CaFe2O4-type In2SrO4; PET-MAD-S 1.6+D3(BJ) (machine-learned potential); V/N: 13.1 Å3/atom; vs observed: volume = 13.10 Å³/atom (diffraction)
ordered Mg0.5Zn0.5S0.5Se0.5 (R3m), (10-10) biaxial strain, ε = +1.5%; DFT (r2SCAN); static εr: 8.1
Hf2CS (R-3m); DFT (r2SCAN); ρ(300 K): 35.1 μΩ·cm
ordered Ge0.4Si0.6 (R3m); AM05; calculated min. direct gap: 1.051 eV
ordered Sn0.5Si0.5O2 (P2/c); BEEF-vdW; V/N: 10.0 Å3/atom
NaAsSe2 (R-3m); DFT (PBEsol); incompressibility: 45 GPa
PbSi4C5 (I-4m2); BLYP (remark: doubtful: it includes the strain energy of another functional's geometry); formation energy per atom: 0.17 eV per atom
Al6P5Sb (P3m1); hybrid DFT (HSE06); calculated min. direct gap: 1.079 eV
AgBS2 (C2/c); hybrid DFT (HSE06) (remark: doubtful: it relaxed to a cell whose proportions differ from the given one's by over 8%); formation energy per atom: -0.34 eV per atom
SnGe2C (R3m); DFT (PBEsol) (remark: without LO-TO splitting); ω_max(Γ): 595 1/cm
Na2PbSe2 (P-3m1); DFT (PBEsol) (remark: without LO-TO splitting); ω_max(Γ): 196 1/cm
PtRu2 (P-62m); r2SCAN+rVV10; V/N: 14.0 Å3/atom
Hg3SeTe2 (I-4m2), under uniaxial strain of -1.5% in the [100] direction; DFT (r2SCAN); unit-cell parameter c: 19.38 angstrom; density ρ: 7.770 g/cm3; average nearest-neighbor distance ⟨dNN⟩: 2.768 angstrom; min. Te–1NN distance: 2.825 angstrom; first-shell Te bond distance (max.): 2.830 angstrom; strain averaged over the two transverse directions: 0.546 %
Sn2CdSrO6 (R3); DFT (r2SCAN); electron effective mass m*: 0.26 m0
VZr2B4 (Immm), (001) biaxial strain, ε = +1.2%; DFT (r2SCAN); lowest zone-centre optic mode frequency (negative when imaginary): 176.0 1/cm
InAl2P3 (P6322), (10-10) biaxial strain, ε = -1.2%; hybrid DFT (HSE06); calculated Eg: 0.00 eV